formula, space group, system, functional, calculated bandgap energy [eV], experiment
fergusonite NbYO4, -, "(010) biaxial strain, ε = -1.5%", TASK, 4.64, "unstrained NbYO4 (monoclinic fergusonite, C2/c): band gap 4.56 eV (powder, 300 K, diffuse reflectance)"
tetragonal Ni4Pt5Rh, "P4/mmm, No. 123", -, HSE, 0.00, -
rhombohedral ordered Zr0.75Ti0.25S2, "R-3m, No. 166", at p = 4 GPa, HSE06+D3, 0.77, -
hexagonal Sn4C2TeSe, "P-6m2, No. 187", at p = 3 GPa, HSE, 0.00, -
L12 FeNi3, "Pm-3m, No. 221", "(111) biaxial strain, ε = +4.5%", HSE, 0.00, -
orthorhombic Ni6PtFe5, "Immm, No. 71", -, r²SCAN, 0.00, -
Tl-2212 (Tl2Cu2CaBa2O8), -, under uniaxial strain of +0.8% in the [100] direction, WC, 0.00, -
monoclinic InSe, "C2/m, No. 12", -, HSE06+D3, 1.92, InSe (phase not stated): band gap 1.26 eV (direct)
orthorhombic RuW, "Imma, No. 74", -, r²SCAN, 0.00, "RuW (phase not stated): band gap 0 eV (a metal, no gap)"
monoclinic V2ZnO6, "C2, No. 5", under uniaxial strain of -1% in the [100] direction, HSE, 4.10, "V2ZnO6 (C2): optical gap 2.09 eV (from a Tauc plot for an indirect gap, at an unstated temperature, by diffuse reflectance, on a powder)"
monoclinic Ti3SrO7, "P2_1/m, No. 11", under uniaxial strain of +1% in the [100] direction, GW (G₀W₀@HSE06), 4.69, -
rhombohedral Zr2HfS3Se3, "R3, No. 146", under uniaxial strain of -1.5% in the [11-20] direction, sX-LDA, 0.85, -
monoclinic HfCu2SSe2, "C2/m, No. 12", under uniaxial strain of -2.4% in the [010] direction, HSE, 1.39, -
tetragonal HfRb4Se4, "I-42m, No. 121", -, HSE, 3.00, -
monoclinic Mg4Hg2S2Te3Se, "Cm, No. 8", -, HSE, 1.09, -
chalcopyrite SnCdAs2, -, "(110) plane strained biaxially by +1.5%, remaining dimensions unchanged", mTASK, 0.31, "unstrained SnCdAs2 (chalcopyrite, I-42d): band gap 0.26 eV (298 K)"